{"formula": "SnGe3TeSe3", "sg": "Pm", "case": "(001) biaxial strain, ε∥ = +2.4%, ε⊥ = 0", "xc": "DFT-LDA", "electron effective mass [electron masses]": 0.22}
{"formula": "Li2TaNbO6", "sg": "R-3", "case": "+1.5% uniaxial strain along [0001]", "xc": "MS2", "electron effective mass [electron masses]": 0.61}
{"formula": "ScSb3Se3Te3", "sg": "Cm", "xc": "DFT (PBE)", "remark": "doubtful", "electron effective mass [electron masses]": 0.43}
{"formula": "Ba2ZrSnO6", "sg": "Fm-3m", "xc": "r2SCAN meta-GGA", "electron effective mass [electron masses]": 0.45}
{"formula": "Li2TiWO6", "sg": "R3", "xc": "RPBE", "remark": "doubtful", "electron effective mass [electron masses]": 1.41}
{"formula": "WMoO6", "sg": "Cmm2", "xc": "DFT (PBEsol)", "remark": "doubtful", "electron effective mass [electron masses]": 0.40}
{"formula": "CdZnNbVO7", "sg": "P1", "xc": "DFT (PBE)", "electron effective mass [electron masses]": 1.83}
{"formula": "Ge3SiO8", "sg": "P2", "case": "-1% equibiaxial strain in (001)", "xc": "DFT (PBE)", "electron effective mass [electron masses]": 0.26}
{"formula": "Ba2SrTi3O9", "sg": "Amm2", "case": "-1.5% equibiaxial strain in (001)", "xc": "DFT (PBEsol)", "electron effective mass [electron masses]": 0.60}
{"formula": "anhydrous beryllium sulfate", "sg": "F-43m", "xc": "DFT (PBE)", "electron effective mass [electron masses]": 0.69}
{"formula": "scandium orthotantalate", "sg": "Pbcn", "xc": "DFT (PBE)", "electron effective mass [electron masses]": 0.98}
{"formula": "carborundum", "sg": "P63mc", "case": "(0001) biaxial strain, ε∥ = +1.6%, ε⊥ = 0", "xc": "GFN1-xTB (tight binding)", "electron effective mass [electron masses]": 0.59, "experiment": "unstrained SiC (phase not stated): electron mass = 0.6 m_e"}
{"formula": "InGa3P4", "sg": "Cm", "xc": "DFT (PBE)", "electron effective mass [electron masses]": 0.08}
{"formula": "dilithium sulfide", "sg": "P42/mnm", "xc": "GLLB-SC", "electron effective mass [electron masses]": 0.51}
{"formula": "TiSi3O8", "sg": "C222", "xc": "PW91", "electron effective mass [electron masses]": 3.40}
{"formula": "SnZrO3", "sg": "Pm-3m", "case": "at the lattice parameters of PbZrO3", "xc": "DFT (PBEsol)", "electron effective mass [electron masses]": 0.24}
{"formula": "bismuth thiobromide", "case": "sheet, +0.75% equibiaxial in-plane strain", "xc": "DFT (PBEsol)", "electron effective mass [electron masses]": 0.13}
{"formula": "beta-trisilicon tetranitride", "sg": "P63/m", "xc": "LAK", "electron effective mass [electron masses]": 0.51, "experiment": "Si3N4 (amorphous): electron mass = 0.5 m_e (film, approximate value)"}
{"formula": "Pb2InPO6", "sg": "Pmm2", "xc": "DFT (PBE)", "electron effective mass [electron masses]": 0.29}
{"formula": "CaAl2SnO6", "sg": "R32", "case": "at 5 GPa", "xc": "DFT (PBEsol)", "electron effective mass [electron masses]": 0.31}
{"formula": "zirconium orthogermanate", "sg": "Pmn21", "case": "+1.5% equibiaxial strain in (100)", "xc": "AM05", "electron effective mass [electron masses]": 0.37}
{"formula": "inverse spinel dicadmium stannate", "sg": "Imma", "xc": "DFT (PBE)", "remark": "doubtful: the gap is so narrow that the bands may be inverted", "electron effective mass [electron masses]": 0.16, "experiment": "Cd2SnO4 (alloy, Fd-3m): electron mass = 0.33 m_e (film, conductivity)"}
{"formula": "InGaAlN3", "sg": "P3m1", "xc": "DFT (PBE)", "electron effective mass [electron masses]": 0.15}
{"formula": "InGa3Al2N6", "sg": "Cm", "case": "+2% uniaxial strain along [010]", "xc": "DFT (PBE)", "electron effective mass [electron masses]": 0.18}
{"formula": "KLiTe", "sg": "P4/nmm", "case": "-1.5% equibiaxial strain in (001)", "xc": "DFT-LDA", "electron effective mass [electron masses]": 0.23}
{"formula": "SrPbZrTiO6", "sg": "F-43m", "case": "+1.2% equibiaxial strain in (001)", "xc": "DFT (PBE)", "remark": "doubtful", "electron effective mass [electron masses]": 0.72}
{"formula": "Sr2CaTeO6", "sg": "C2/m", "xc": "DFT (PBE)", "electron effective mass [electron masses]": 0.53}
{"formula": "ScInAlN3", "sg": "P3m1", "case": "uniaxially strained by +0.75% along [11-20]", "xc": "DFT (PBEsol)", "remark": "doubtful", "electron effective mass [electron masses]": 0.59}
{"formula": "In2NbSbO8", "sg": "Cm", "xc": "r²SCAN+D3(BJ)", "electron effective mass [electron masses]": 0.38}
{"formula": "In2GaAlS6", "sg": "P-6m2", "case": "pressurized to 2 GPa", "xc": "DFT (PBE)", "electron effective mass [electron masses]": 0.12}
{"formula": "YScGa2N4", "sg": "I-4", "xc": "DFT (PBEsol)", "electron effective mass [electron masses]": 0.54}
{"formula": "LuNbO4", "sg": "Cmmm", "case": "on the lattice of LaNbO4", "xc": "DFT (PBE)", "electron effective mass [electron masses]": 1.02}